DFT results

When Br2 Cl2 Cu1 In1 Tl1 (Cmcm) is calculated with WC, the density of states within about 0.4 eV of the Fermi energy is 0.439 states/eV per atom.
When BaYSi4 (P6/mmm) is calculated with HSEsol, the density of states within about 0.4 eV of the Fermi energy is 0.367 states/eV per atom.
When Co1 Ge2 Ir2 Pt1 Si6 (Pm) (ε_biax = -3% in the (001) plane) is calculated with GGA-PBEsol, the density of states within about 0.4 eV of the Fermi energy is 0.293 states/eV per atom, the strain energy per atom is 11.96 meV/atom and the average in-plane stress (tensile positive) is -4.135 GPa.
We ran GGA-PBEsol on Zr3TiSb2As2 (P-3m1) (P3m1 order with 5% unlike pairs) (remark: doubtful: a label or description may not fit the structure that was computed) and found that its density of states within about 0.4 eV of the Fermi energy is 0.364 states/eV per atom and its energy relative to the P3m1 ordering with 20% unlike pairs is 2.648 meV/atom.
We ran rVV10 on C8H8O2Te2 (P-1) (at 6 GPa) and found that its density of states within about 0.4 eV of the Fermi energy is 0.087 states/eV per atom.
When Fe5 Hf4 Nb1 (P4/mmm) (non-spin-polarized) is calculated with r²SCAN, the density of states within about 0.4 eV of the Fermi energy is 0.750 states/eV per atom.
When Bi3 In4 Sb1 Sn4 (P-43m) (at 1 GPa) is calculated with HSE (remark: doubtful), the density of states within about 0.4 eV of the Fermi energy is 0.232 states/eV per atom.
When Nb2WReS8 (Pmm2) is calculated with r²SCAN, the density of states within about 0.4 eV of the Fermi energy is 0.450 states/eV per atom.
We ran rVV10 on InBi4Se7 (P-3m1) (remark: doubtful: the average over energy may be far from the value at the Fermi level itself, and can even change the other way) and found that its density of states within about 0.4 eV of the Fermi energy is 0.245 states/eV per atom.
We ran TM on S4 Sc3 (I-43d) and found that its density of states within about 0.4 eV of the Fermi energy is 0.631 states/eV per atom.
We ran r2SCAN+rVV10 on Co1 Mn1 Ni2 (Pmmm) and found that its density of states within about 0.4 eV of the Fermi energy is 0.876 states/eV per atom and its largest on-site spin moment is 3.492 μB.
We ran LDA on C2 Nb1 Zr1 (P-3m1) and found that its density of states within about 0.4 eV of the Fermi energy is 0.285 states/eV per atom.
We ran r²SCAN on Cu2 Ge1 Te3 (Cm) (chemically ordered, Cm) and found that its density of states within about 0.4 eV of the Fermi energy is 0.393 states/eV per atom and its E − E(Imm2 ordering) is 47.15 meV/atom.
When C10H8Cl2AgI2N2 (P-1) (biaxially strained by -3.6% in the (001) plane, cell otherwise fixed) is calculated with HSE06+D3(BJ), the density of states within about 0.4 eV of the Fermi energy is 0.099 states/eV per atom, the strain energy per atom is 4.103 meV/atom and the average in-plane stress (tensile positive) is -1.563 GPa.
When IrCo2Ni2 (P4/n) is calculated with GGA-PBEsol, the density of states within about 0.4 eV of the Fermi energy is 1.500 states/eV per atom, the spin polarization ratio near the Fermi energy is -10.81 % and the largest on-site spin moment is 1.357 μB.
We ran GGA-PBEsol on ordered SrMg0.25Zn0.75Ge (Imm2) and found that its density of states within about 0.4 eV of the Fermi energy is 0.247 states/eV per atom.
When Mg2 O8 V3 (C2/m) (ε_biax = -3% in the (001) plane) is calculated with GGA-PBEsol, the density of states within about 0.4 eV of the Fermi energy is 0.440 states/eV per atom, the spin polarization ratio near the Fermi energy is 44.53 %, the largest on-site spin moment is 0.763 μB, the strain energy per atom is 14.48 meV/atom and the average in-plane stress (tensile positive) is -7.646 GPa.
When Ga2 Mn2 S5 (P-3m1) (ferromagnetic) is calculated with r2SCAN-L, the density of states within about 0.4 eV of the Fermi energy is 0.125 states/eV per atom, the spin polarization ratio near the Fermi energy is 30.18 % and the largest on-site spin moment is 4.399 μB.
When Ag1 Ca2 Cu3 Ni6 (Imm2) (under uniaxial strain of +1.5% in the [001] direction, other dimensions fixed) is calculated with GGA-PBEsol, the density of states within about 0.4 eV of the Fermi energy is 1.025 states/eV per atom, the strain energy per atom is 1.791 meV/atom and the longitudinal stress in uniaxial tension (+) or compression (−) is 2.753 GPa.
We ran r²SCAN on Al6 Co5 Pd1 (Cmmm) (+1.5% uniaxial deformation along [010]) and found that its density of states within about 0.4 eV of the Fermi energy is 0.379 states/eV per atom, its spin polarization ratio near the Fermi energy is 38.33 % and its largest on-site spin moment is 0.703 μB.
When Ba1 Lu1 O8 P2 (P-3m1) (at 8 GPa) is calculated with TM, the density of states within about 0.4 eV of the Fermi energy is 0.735 states/eV per atom.
We ran r2SCAN+SOC on Nb1 Pd1 Si1 (Pnma) (ε_biax = +1.2% in the (010) plane) and found that its density of states within about 0.4 eV of the Fermi energy is 0.525 states/eV per atom.
We ran HSE on La2MnIr2 (C2/m) and found that its density of states within about 0.4 eV of the Fermi energy is 0.549 states/eV per atom and its largest on-site spin moment is 3.998 μB.
When Ag1 Ge1 Rh2 (P4/mmm) (67% unlike-species pairs, P4/mmm ordering) is calculated with SCAN+rVV10, the density of states within about 0.4 eV of the Fermi energy is 0.683 states/eV per atom.
When V3Fe2 (C2/m) is calculated with HSE, the density of states within about 0.4 eV of the Fermi energy is 0.584 states/eV per atom.
When Al6 Ta1 V1 (Cmmm) is calculated with BEEF-vdW, the density of states within about 0.4 eV of the Fermi energy is 0.237 states/eV per atom.
We ran GGA-PBEsol on Al1 Co1 Nb1 Ni1 (P42/mmc) and found that its density of states within about 0.4 eV of the Fermi energy is 0.741 states/eV per atom, its spin polarization ratio near the Fermi energy is -9.59 % and its E − E(F-43m ordering) is -13.93 meV/atom.
When Cu2 Ge1 Mn1 Se4 (Pmn21) is calculated with LDA, the density of states within about 0.4 eV of the Fermi energy is 0.158 states/eV per atom, the spin polarization ratio near the Fermi energy is -18.66 % and the largest on-site spin moment is 4.321 μB.
When Cd1 Co1 Fe14 (Cmmm) (ε_biax = -1.2% in the (001) plane) is calculated with r²SCAN, the density of states within about 0.4 eV of the Fermi energy is 0.626 states/eV per atom, the spin polarization ratio near the Fermi energy is -59.19 %, the largest on-site spin moment is 2.771 μB and the average in-plane stress (tensile positive) is -4.134 GPa.
We ran rMS-RPBEl on Ge1 Si2 Ti5 (I4/mcm) and found that its density of states within about 0.4 eV of the Fermi energy is 1.003 states/eV per atom.
In experiments on CoPt3 (Pm-3m), the ordered moment is 1.64 μB (for Co, polarized neutron diffraction). When L12 CoPt3 (tetrahedral magnetic structure) is calculated with GGA-PBEsol, the density of states within about 0.4 eV of the Fermi energy is 1.511 states/eV per atom, the largest on-site spin moment is 1.928 μB and the E − E(parallel-spin start) is 63.41 meV per Co atom.
When Hf1 Pt1 Te8 Zr2 (P2/m) is calculated with SCAN+rVV10, the density of states within about 0.4 eV of the Fermi energy is 0.262 states/eV per atom.